DFT results

Compound, Space group, System, Functional, Remark, Result, measured
rhombohedral YTaAg₂Cu₈, R3m, (0001) in-plane biaxial strain of -1%, r2SCAN, -, unit cell dimension a 4.857 angstrom; lattice constant c 24.41 angstrom; mass density 9.931 g/cm^3; average distance from each atom to its closest neighbor 2.554 angstrom; shortest Y nearest-neighbour distance 2.853 angstrom; maximum first-shell Y–neighbour separation r_max 3.119 angstrom, -
hexagonal Gd₃Al₃B₂Si, P6₃/mmc, -, PBE+U, -, unit cell dimension a 3.949 angstrom; lattice constant c 24.77 angstrom, -
trigonal WTaSe₃Te, P3m1, uniaxial strain ε = -2.4% along [112̄0], PBE+D3(BJ), -, unit cell dimension a 3.394 angstrom; lattice constant c 13.04 angstrom; mass density 9.462 g/cm^3; average distance from each atom to its closest neighbor 2.589 angstrom; shortest Se nearest-neighbour distance 2.543 angstrom; maximum first-shell Se–neighbour separation r_max 2.581 angstrom, -
monoclinic NbTi₃O₈, C2/m, (001) in-plane biaxial strain of +1.5%, PBE, -, unit cell dimension a 9.554 angstrom; b-axis lattice constant 6.076 angstrom; lattice constant c 4.620 angstrom; mass density 4.514 g/cm^3; average distance from each atom to its closest neighbor 1.997 angstrom; shortest Nb nearest-neighbour distance 2.006 angstrom, -
tetragonal LaPd₂As₂, I4/mmm, (001) in-plane biaxial strain of -2%, LDA, -, unit cell dimension a 4.161 angstrom; lattice constant c 10.56 angstrom; mass density 9.113 g/cm^3; average distance from each atom to its closest neighbor 2.639 angstrom; shortest La nearest-neighbour distance 3.199 angstrom; maximum first-shell La–neighbour separation r_max 3.361 angstrom, -
TiNiSi4, Amm2, at 4 GPa, PBE, -, unit cell dimension a 3.590 angstrom; b-axis lattice constant 3.524 angstrom; lattice constant c 12.42 angstrom; mass density 4.628 g/cm^3; average distance from each atom to its closest neighbor 2.456 angstrom, -
orthorhombic Li₄Mg₂SiSn, Cmm2, uniaxial strain ε = +1% along [001], PBEsol, -, unit cell dimension a 9.164 angstrom; b-axis lattice constant 9.157 angstrom; lattice constant c 6.621 angstrom; mass density 2.668 g/cm^3; average distance from each atom to its closest neighbor 2.711 angstrom; shortest Si nearest-neighbour distance 2.765 angstrom, -
orthorhombic SrBiO₂I, Cmcm, (010) in-plane biaxial strain of -0.5%, PBEsol, -, unit cell dimension a 5.830 angstrom; b-axis lattice constant 13.47 angstrom; lattice constant c 5.714 angstrom; mass density 6.744 g/cm^3; average distance from each atom to its closest neighbor 2.526 angstrom; shortest I nearest-neighbour distance 3.503 angstrom, "SrBiO2I (Cmcm): a = 5.872, b = 13.534, c = 5.736 Å (diffraction, on the paper's own axes)"
trigonal VReSTe₃, P3m1, at p = 4 GPa, r2SCAN+D3(BJ), -, unit cell dimension a 3.382 angstrom; lattice constant c 12.62 angstrom; mass density 8.658 g/cm^3; average distance from each atom to its closest neighbor 2.562 angstrom; shortest V nearest-neighbour distance 2.340 angstrom; maximum first-shell V–neighbour separation r_max 2.340 angstrom, -
MgZnO2, R3m, at 2 GPa, PBEsol, -, unit cell dimension a 3.219 angstrom; lattice constant c 15.63 angstrom; mass density 4.322 g/cm^3; average distance from each atom to its closest neighbor 1.960 angstrom; shortest Mg nearest-neighbour distance 1.955 angstrom; maximum first-shell Mg–neighbour separation r_max 1.967 angstrom, -
L10 MnPt, -, -, PBEsol, "doubtful: the run may have ended in a false, metastable or unconverged electronic or spin state", unit cell dimension a 2.743 angstrom; lattice constant c 3.692 angstrom; mass density 14.94 g/cm^3; average distance from each atom to its closest neighbor 2.678 angstrom; shortest Mn nearest-neighbour distance 2.678 angstrom; maximum first-shell Mn–neighbour separation r_max 2.743 angstrom, "a = 2.827, c = 3.669 Å (diffraction)"
MgCd2Se3, P21, +1% uniaxial strain along [010], r2SCAN, -, unit cell dimension a 4.283 angstrom; b-axis lattice constant 6.978 angstrom; lattice constant c 11.47 angstrom; mass density 4.795 g/cm^3; average distance from each atom to its closest neighbor 2.605 angstrom; shortest Cd nearest-neighbour distance 2.654 angstrom, -
CdSiSeTe2, -, sheet, PBE, -, unit cell dimension a 3.837 angstrom; average distance from each atom to its closest neighbor 2.781 angstrom; height difference Δz between the highest and lowest atoms 6.866 angstrom; shortest Cd nearest-neighbour distance 2.918 angstrom; maximum first-shell Cd–neighbour separation r_max 2.924 angstrom, -
PrNi2Hg, Pnma, -, PBE, -, unit cell dimension a 7.006 angstrom; b-axis lattice constant 6.433 angstrom; lattice constant c 6.948 angstrom, -
zincblende ZnTe, -, -, PBE, -, unit cell dimension a 6.163 angstrom; mass density 5.476 g/cm^3; average distance from each atom to its closest neighbor 2.669 angstrom; min. NN distance for Zn 2.669 angstrom, "a = 6.104 Å (sphalerite), density 5.72 g/cm³ (zincblende, 300 K)"
PtPdNi2Si2, P3m1, -, LDA, -, unit cell dimension a 3.853 angstrom; lattice constant c 5.970 angstrom; mass density 10.28 g/cm^3; average distance from each atom to its closest neighbor 2.301 angstrom, -
monoclinic TiSiO₄, C2, (001) in-plane biaxial strain of +1.5%, PBE, -, unit cell dimension a 5.728 angstrom; b-axis lattice constant 9.922 angstrom; lattice constant c 9.020 angstrom; mass density 1.813 g/cm^3; average distance from each atom to its closest neighbor 1.685 angstrom; shortest Ti nearest-neighbour distance 1.812 angstrom, -
orthorhombic Fe₃Co₂, Fmmm, -, PBEsol, -, unit cell dimension a 2.784 angstrom; b-axis lattice constant 3.945 angstrom; lattice constant c 19.77 angstrom; mass density 8.731 g/cm^3; average distance from each atom to its closest neighbor 2.407 angstrom, -
Ca2HfMnBi4, P-4m2, -, PBEsol, -, unit cell dimension a 4.408 angstrom; lattice constant c 11.07 angstrom; mass density 8.873 g/cm^3; average distance from each atom to its closest neighbor 3.052 angstrom, -
trigonal InGa₃Se₄, P3m1, uniaxial strain ε = +1.5% along [112̄0], PBE+D3(BJ), -, unit cell dimension a 3.840 angstrom; lattice constant c 16.00 angstrom; mass density 5.152 g/cm^3; average distance from each atom to its closest neighbor 2.517 angstrom; shortest Se nearest-neighbour distance 2.496 angstrom; maximum first-shell Se–neighbour separation r_max 2.621 angstrom, -
VNbO4, Cmmm, -1% biaxial strain in the (100) plane, PBE, -, unit cell dimension a 6.646 angstrom; b-axis lattice constant 6.663 angstrom; lattice constant c 2.972 angstrom; mass density 5.245 g/cm^3; average distance from each atom to its closest neighbor 1.989 angstrom; shortest V nearest-neighbour distance 1.985 angstrom, -
monoclinic Si₄GeSn₃, Cm, (001) in-plane biaxial strain of -1.5%, r2SCAN, -, unit cell dimension a 13.73 angstrom; b-axis lattice constant 4.076 angstrom; lattice constant c 7.270 angstrom; mass density 4.475 g/cm^3; average distance from each atom to its closest neighbor 2.479 angstrom; shortest Sn nearest-neighbour distance 2.547 angstrom, -
orthorhombic Ba₂CoGaO₅, Ima2, -, PBE+U, -, unit cell dimension a 17.51 angstrom; b-axis lattice constant 5.676 angstrom; lattice constant c 5.535 angstrom, -
Li6CoMnN4, I222, +0.75% biaxial strain in the (001) plane, PBEsol, doubtful, unit cell dimension a 4.666 angstrom; b-axis lattice constant 4.787 angstrom; lattice constant c 9.376 angstrom; mass density 3.355 g/cm^3; average distance from each atom to its closest neighbor 1.965 angstrom; shortest Li nearest-neighbour distance 2.023 angstrom, -
rhombohedral CoAl, R3̄m, -, PBEsol, -, unit cell dimension a 2.682 angstrom; lattice constant c 11.51 angstrom; mass density 5.970 g/cm^3; average distance from each atom to its closest neighbor 2.465 angstrom, CoAl (Pm-3m): density 6.1 g/cm³
monoclinic W₂Nb₂Se₇Te, Pm, (001) in-plane biaxial strain of +3%, r2SCAN+D3(BJ), -, unit cell dimension a 6.081 angstrom; b-axis lattice constant 3.511 angstrom; lattice constant c 12.90 angstrom; mass density 7.442 g/cm^3; average distance from each atom to its closest neighbor 2.576 angstrom; shortest W nearest-neighbour distance 2.531 angstrom, -
Y3ScIn2N6, Pmmm, -, r2SCAN, -, unit cell dimension a 3.381 angstrom; b-axis lattice constant 4.758 angstrom; lattice constant c 10.12 angstrom; mass density 6.379 g/cm^3; average distance from each atom to its closest neighbor 2.364 angstrom; shortest N nearest-neighbour distance 2.316 angstrom, -
cubic YZrPt₄, F4̄3m, -, PBEsol, -, unit cell dimension a 7.514 angstrom; mass density 15.04 g/cm^3; average distance from each atom to its closest neighbor 2.808 angstrom; shortest Zr nearest-neighbour distance 3.115 angstrom; maximum first-shell Zr–neighbour separation r_max 3.254 angstrom, -
tetragonal W₃MoO₁₂, P4, uniaxial strain ε = -2% along [001], PBEsol, -, unit cell dimension a 5.259 angstrom; lattice constant c 7.725 angstrom; mass density 6.524 g/cm^3; average distance from each atom to its closest neighbor 1.831 angstrom; shortest O nearest-neighbour distance 1.741 angstrom; maximum first-shell O–neighbour separation r_max 1.905 angstrom, -
trigonal In₄TeSeS₂, P3m1, "ordering with P3m1 symmetry, 12% of pairs unlike", PBE+D3(BJ), -, unit cell dimension a 4.033 angstrom; lattice constant c 33.21 angstrom; mass density 5.181 g/cm^3; average distance from each atom to its closest neighbor 2.649 angstrom, -
Pb2CaTa3O9, P4/mmm, -0.5% biaxial strain in the (001) plane, PBEsol, -, unit cell dimension a 4.003 angstrom; lattice constant c 12.11 angstrom; mass density 9.768 g/cm^3; average distance from each atom to its closest neighbor 2.159 angstrom; shortest O nearest-neighbour distance 1.977 angstrom; maximum first-shell O–neighbour separation r_max 2.050 angstrom, -
HfZr2N3, P-3m1, -, r2SCAN, -, unit cell dimension a 3.223 angstrom; lattice constant c 15.86 angstrom; mass density 9.384 g/cm^3; average distance from each atom to its closest neighbor 2.264 angstrom; shortest Hf nearest-neighbour distance 2.234 angstrom; maximum first-shell Hf–neighbour separation r_max 2.246 angstrom, -